Computed values

We ran a calculation of effective masses (r2SCAN on HSE06's structure, without spin-orbit coupling) on Mg3ZnS4 (space group P-43m) and found that its distance from the electrons' edge to the other spin's is 0.00 eV, its electrons' distance to the next band at their edge is 0.62 eV, its holes' least distance to the next band, among the states near their edge is 0.00 eV, its hole mass in the lightest direction is 1.37 mₑ, its hole mass in the heaviest direction is 1.37 mₑ and its distance from the holes' edge to the other spin's is 0.00 eV.
We ran r²SCAN on Pr2Th3 (space group R-3m, no. 166) and found that its width of the hyperbolic range of photon energy is 0.00 eV, its chroma C* is 2, its lightness L* is 89, its redness a* is -2, its yellowness b* is -1 and its least plasma energy over polarisations is 4.48 eV.
When Ti3InC4 (space group Pm-3m) is calculated with r²SCAN, the volume is 11.0 Å³ per atom.
We ran r2SCAN+rVV10 on Ba3Ca3Sb2N2 (space group P63/mmc, no. 194) and found that its net magnetic moment is 0.00 μB per atom.
When Li3PS4 (space group Pmn21) is calculated with r2SCAN+rVV10, the formation energy is -1.08 eV per atom.
We ran r²SCAN on the (332) surface of In3GaO6 (space group Ia-3) and found that its surface energy is 1.13 J/m².
When MgZnSe2 (space group Pmn21, no. 31) is calculated with r2SCAN+rVV10, the formation energy is -1.13 eV per atom.
We ran HSE06 on ZnAlAsSe (space group R3m, no. 160) (carriers: electrons) and found that its least vertical distance from the electrons' band to the next, near its edge, in HSE06 is 0.81 eV and its least vertical distance from the electrons' band to the next, near its edge, in HSE06, up to 5 eV is 0.81 eV.
When a wurtzite-stannite Ag2HgGeS4(010) slab is calculated with r2SCAN+rVV10, the ionization potential is 5.64 eV.
When Ca4InO5 (space group I4/m, no. 87) is calculated with GGA-PBEsol, the bulk modulus is 115 GPa.
We ran r2SCAN+U on NaGdTiO4 (space group Pbcm, no. 57) (remark: without LO-TO splitting) and found that its highest zone-center phonon frequency is 905 cm⁻¹.
When Zn4Se3S (space group I-42m, no. 121) (temperature: 600, bands: hse06, carriers: holes, doping: 19) is calculated with perturbation theory (r2SCAN), the electronic permittivity, as AMSET was given it is 6.1.
When MgTeO4 (space group P21/c, no. 14) (temperature: 300) is calculated with Boltzmann equation in r2SCAN+rVV10, the mean lattice thermal conductivity at 300 K by the Boltzmann equation in r2SCAN is 20.00 W/(m K), the lattice thermal conductivity in its worst direction at 300 K by the Boltzmann equation in r2SCAN is 14.49 W/(m K), the ratio of the best direction's lattice thermal conductivity to the worst's at 300 K by the Boltzmann equation in r2SCAN is 1.84, the mean width of the phonons, as a share of their frequency, at 300 K by the Boltzmann equation in r2SCAN is 0.90 % and the share of the lattice thermal conductivity that is tunnelling between modes at 300 K by the Boltzmann equation in r2SCAN is 1.24 %.
When BeGeSbP (space group Cc) (temperature: 300, grain: 2) is calculated with r²SCAN, the lattice thermal conductivity along c at 300 K by the Boltzmann equation in r2SCAN is 33.73 W/(m K).
When In3Te2 (space group R-3m, no. 166) is calculated with Eliashberg theory (on r2SCAN's linear response, with PBEsol's spin-orbit correction), the Sommerfeld coefficient γ in r2SCAN, with any correction for spin-orbit coupling is 5.54 mJ/(mol K²), the superconducting temperature by anisotropic Eliashberg theory in r2SCAN, with any correction for spin-orbit coupling is 0.7 K, the electron-phonon coupling λ is 0.504, the superconducting temperature by isotropic Eliashberg theory in r2SCAN, with any correction for spin-orbit coupling is 0.7 K, the London penetration depth without defects in r2SCAN, with any correction for spin-orbit coupling is 56 nm and the coherence length without defects in r2SCAN, with any correction for spin-orbit coupling is 1172 nm.
When LiBaBO3 (space group P21/c, no. 14) is calculated with r²SCAN, the volume is 12.6 Å³ per atom. In the lab, LiBaBO3 (P21/c) shows a volume of 12.51 Å³/atom (diffraction).
When GeV3O9 (space group P4/ncc) (temperature: 300) is calculated with r2SCAN+U (remark: without scattering by spins), the lattice thermal conductivity in its best direction at 300 K by the Boltzmann equation in r2SCAN+U is 1.76 W/(m K), the mean lattice thermal conductivity with one isotope of each element at 300 K by the Boltzmann equation in r2SCAN+U is 1.64 W/(m K), the lattice thermal conductivity along a at 300 K by the Boltzmann equation in r2SCAN+U is 1.76 W/(m K), the lattice thermal conductivity along b at 300 K by the Boltzmann equation in r2SCAN+U is 1.76 W/(m K) and the lattice thermal conductivity along c at 300 K by the Boltzmann equation in r2SCAN+U is 1.36 W/(m K).
We ran r²SCAN on Ru4Rh5 (space group I4/mmm, no. 139) and found that its computed band gap is 0.00 eV.
We ran r2SCAN+rVV10 on ScAsTe (space group Pnma) and found that its formation energy is -1.13 eV per atom.
When Ce(AsO4)F (space group Pnma, no. 62) is calculated with r2SCAN+rVV10, the net magnetic moment is 0.00 μB per atom.
When TlCuF6 (space group R-3, no. 148) is calculated with r2SCAN+U, the shear modulus is 25 GPa and the Young's modulus is 62 GPa.
We ran r²SCAN on a Cu2ZnSiSe2S2(110) slab (space group C2, no. 5) and found that its surface energy is 0.45 J/m².
We ran r²SCAN on BaNi2Si2 (space group Cmcm, no. 63) and found that its computed band gap is 0.00 eV.
When BaZrN2 (space group P4/nmm) (wavelength: 589) is calculated with HSE06 with independent particles, the electronic permittivity by independent particles on HSE06's bands is 6.03.
When Sr3Ag6Sn5 (space group Immm, no. 71) is calculated with r2SCAN+rVV10, the net magnetic moment is 0.00 μB per atom.
We ran r²SCAN on the (101) surface of Cu3SiTe4 (space group I-42m) and found that its surface energy is 0.42 J/m².
We ran r²SCAN on Ca3Ni2Zn2P4 (space group P-3m1, no. 164) and found that its density is 4.08 g/cm³, its energy above competing phases is 38 meV/atom, its cohesive energy is 3.84 eV/atom and its states at Fermi level is 0.35 per eV per atom.
When SrCa2Rh (space group Cmcm, no. 63) is calculated with r²SCAN, the density is 3.50 g/cm³, the energy above competing phases is 26 meV/atom, the cohesive energy is 3.11 eV/atom and the states at Fermi level is 0.59 per eV per atom.
When Nb2Ru3Cd (space group P-3m1, no. 164) is calculated with r²SCAN, the shear modulus is 94 GPa and the Young's modulus is 247 GPa.
We ran r²SCAN on BaCdIn (space group C2/m, no. 12) and found that its resistivity at 300 K is 67.0 μΩ cm.
When AgCrF6 (space group P-1) is calculated with r2SCAN+U, the net magnetic moment is 0.12 μB per atom.
We ran Boltzmann equation in r2SCAN+rVV10 on TeSe2 (space group C2, no. 5) and found that its share of the lattice thermal conductivity that is tunnelling between modes at 300 K by the Boltzmann equation in r2SCAN is 1.89 %, its ratio of the best direction's lattice thermal conductivity to the worst's at 300 K by the Boltzmann equation in r2SCAN is 3.31, its lattice thermal conductivity in its worst direction at 300 K by the Boltzmann equation in r2SCAN is 1.11 W/(m K), its mean width of the phonons, as a share of their frequency, at 300 K by the Boltzmann equation in r2SCAN is 2.09 % and its mean lattice thermal conductivity at 300 K by the Boltzmann equation in r2SCAN is 2.11 W/(m K).